Simulation summary

| Compound | Symmetry | System | experimental value | Theory | Volume per atom [A^3/atom] |
|---|---|---|---|---|---|
| antifluorite dilithium selenide | - | - | volume = 18.05 Å³/atom (diffraction) | PET-OMAD-S (machine-learned potential) | 17.5 |
| disodium peroxide | No. 123 | - | NaO (P-62m): volume = 12.48 Å³/atom (diffraction) | DFT (r2SCAN) | 10.2 |
| δ′-Ti2N | I41/amd | -2.4% biaxial strain in the (001) plane | unstrained Ti2N (I41/amd): volume = 12.58 Å³/atom (diffraction) | DFT (PBEsol) | 11.9 |
| ordered Ga0.5Sc0.5N | No. 12 | - | - | DFT (PBE) | 10.7 |
| ordered HgTe0.75Se0.25 | No. 215 | - | - | Stillinger-Weber (force field) | 32.2 |
| ordered In0.25Ga0.75Sb | No. 156 | +3% biaxial strain in the (0001) plane | - | DFT (r2SCAN) | 31.9 |
| yttrium oxyselenide | No. 164 | - | - | SevenNet-l3i5 (machine-learned potential) | 17.7 |
| ordered In0.5Ga0.5As | No. 156 | - | - | DFT (r2SCAN) | 25.6 |